[LDA] CoAsO4 (#12) (remark: doubtful: it includes the strain energy of another functional's geometry): heat of formation = -1.31 eV atom⁻¹
[HSE06+D3(BJ)] ordered ZrSe0.75Te1.25 (#6), 2D sheet, 1 layer (remark: doubtful): ionization potential = 5.05 eV
[PBEsol] Sr3Mg2Au3Sn (Amm2), (010) surface, 20.2 Å film: surface energy σ = 0.84 J/m²
[r2SCAN] Sc2Y2As2BiSb (#6): average volume per atom = 25.4 A^3/atom
[r2SCAN] ordered Sc0.2Al0.8N (#8), V_{Al}⁰ defect (site 1 of 4), 50-atom cell: calculated max. energy gap near EF = 1.693 eV, calculated occupied-unoccupied gap = 0.979 eV; vs expt.: Sc0.2Al0.8N (alloy, P63mc): band gap 5.0 eV (film, absorption edge from spectroscopic ellipsometry)
[HSE03] manganese cobalt silicide (Mn3Co3Si2) (#160): net magnetization = 1.75 μB/atom
[HSE06] CrIr3 intermetallic (#221), (111) face, 6.5 Å film: calculated VBM–CBM gap = 0.00 eV
[HISS] RbSnCl3 (rubidium tin trichloride) (#38), (010) face, 15.2 Å film (remark: doubtful: the cells may differ in a second way, such as a distortion that only some of them made, so their differences needn't come from the stated change): calculated lowest direct bandgap = 3.216 eV
[r2SCAN] Ti3Ir2Ga3 intermetallic (#189), Ga_{Ti}⁰ defect, 24-atom cell: near-Fermi-level density of states (DOS, window half-width ≈ 0.4 eV) = 0.437 states/eV per atom
[AM05] lead hafnium oxide (PbHf3O7) (#11): calculated VBM–CBM gap = 3.12 eV
[HSE06] Ag9Cu intermetallic (#123), (110) face, 8.1 Å film: workfunction = 4.05 eV
[HSE06] MgLa2Ga2 intermetallic (#127): near-Fermi-level density of states (DOS, window half-width ≈ 0.4 eV) = 0.874 states/eV per atom
[r²SCAN+SOC] Sc4Au3In intermetallic (#166), V_{Au}⁰ defect (14-fold site), 32-atom cell, from the pure elements: formation energy = 2.24 eV
[r²SCAN+D3(BJ)-ATM] calcium indium oxide (CaIn5O8) (#216), V_{O}⁰ defect (next to 1 Ca and 3 In), 56-atom cell, from the pure elements (remark: doubtful): formation energy = 4.84 eV
[PBEsol] Al2NP (Cm): heat of formation = -0.81 eV atom⁻¹
[r²SCAN+SOC] RuSrPF(100) surface (#129), 14.0 Å film: near-Fermi-level density of states (DOS, window half-width ≈ 0.2 eV) = 0.246 states/eV per atom